| compound | space group | case | measured | theory | remark | result |
|---|---|---|---|---|---|---|
| trigonal Ti2N | #164 | - | - | MACE-MPA-0 (machine-learned potential) | - | lowest Γ-point phonon frequency excluding acoustic modes (imaginary reported as negative) 188.3 cm⁻¹ |
| monoclinic SrZrO3 | #12 | - | SrZrO3 (Pnma): volume 13.79 Å³/atom (diffraction) | r2SCAN | - | average volume per atom 15 Å^3/atom |
| monoclinic TiReSn2S8 | #12 | - | - | r2SCAN | - | mean distance d_avg of the 6 nearest atoms from the Ti site 2.450 Å |
| orthorhombic Zr2CuP | #38 | - | - | PBEsol | - | lowest Γ-point phonon frequency excluding acoustic modes (imaginary reported as negative) 153.2 cm⁻¹; EPC constant λ 0.328; electron MFP at room temperature 4.780 nm |
| TaRh7 | Fm-3m | - | - | r2SCAN | - | EPC constant λ 0.467; electron MFP at room temperature 6.255 nm |
| triclinic In5GaAs3PSb2 | #1 | - | - | HISS | - | calculated bandgap energy 0.7 eV |
| Cu3Au-type Ni3Mn | - | - | volume 11.60 Å³/atom (diffraction) | LDA | - | average volume per atom 10 Å^3/atom |
| RhPd2In3 | P4/mmm | - | - | PBEsol | - | intraband plasma frequency ωp (isotropic average) 6.009 eV; in-plane Drude plasma frequency 6.068 eV; c-axis unscreened plasma energy 5.891 eV; ⟨ρλ⟩ (orientational average) 10.78 10⁻¹⁶ Ω m²; product of resistivity and electron mean free path in the ab plane 10.10 10⁻¹⁶ Ω m²; ρλ product along [001] 12.47 10⁻¹⁶ Ω m² |
| cubic LiScPtSn | #216 | (001) in-plane biaxial strain of +2% | - | TPSS | - | total energy per atom referenced to zero strain 5.549 meV per atom; direction-averaged in-plane stress σip (positive for tension) 2.742 GPa |
| In3AlPN3 | P3m1 | - | - | PET-MAD-S 1.6 (machine-learned potential) | - | formation enthalpy -0.3 eV atom⁻¹ |
| monoclinic MgAgInTe3 | #8 | - | - | optPBE-vdW | doubtful: the gap is so narrow that the bands may be inverted | effective mass of electrons 0.07 m0 |
| cubic Sr4Po3S | #221 | - | - | optB88-vdW | doubtful: the cell and its end members may not have kept one structure | ΔE_mix vs. Fm-3m SrPo and Fm-3m SrS 102.0 meV per atom |
| hexagonal FeGa2Si | #194 | (0001) in-plane biaxial strain of -2.4% | - | r2SCAN | - | density of states within about 0.2 eV of the Fermi energy 0.376 states/eV per atom; total energy per atom referenced to zero strain 19.79 meV per atom; direction-averaged in-plane stress σip (positive for tension) -10.38 GPa |
| tetragonal TiWCu | #129 | (110) in-plane biaxial strain of +2.4% | - | PBEsol | - | calculated bandgap energy 0.0 eV |
| AlLa2Y | I-4m2 | - | - | WC | - | ⟨vF⟩ 2.641 10⁵ m/s |
| monoclinic LuScSi2O7 | #5 | - | - | BEEF-vdW | doubtful | directionally averaged hole effective mass (harmonic mean) 2.844 m0 |
| monoclinic InGaBAs3 | #8 | - | - | HSE06 | - | effective mass of electrons 0.27 m0 |
| monoclinic PbCdSn2Te4 | #10 | - | - | BEEF-vdW | - | formation enthalpy -0.3 eV atom⁻¹ |
| orthorhombic MoAlO4 | #65 | - | - | MS0 | - | formation enthalpy -2.5 eV atom⁻¹ |
| monoclinic Na2MoO2Te2 | #15 | - | - | PBEsol | - | Voigt–Reuss–Hill shear modulus 5.34 GPa; Hill-averaged Young's modulus 14.27 GPa; ν (Hill average) 0.335; polycrystalline longitudinal elastic wave velocity vl 2.377 km/s; polycrystalline transverse sound velocity 1.185 km/s |
| Cr4Ru | I4/m | +2% biaxial strain in the (001) plane | - | PBEsol | without LO-TO splitting | highest phonon wavenumber at q = 0 (without LO–TO splitting) 284 cm⁻¹ |
| tetragonal SnSi6C | #111 | (001) in-plane biaxial strain of +1.2% | - | r2SCAN | - | εzz (z normal to the (001) plane) -1.076 % |
| trigonal SrAg2Se2 | #164 | - | - | PBEsol | - | effective mass of electrons 0.07 m0 |
| trigonal C2V3Mo | #164 | - | - | PET-OMat-S (machine-learned potential) | - | formation enthalpy -0.4 eV atom⁻¹ |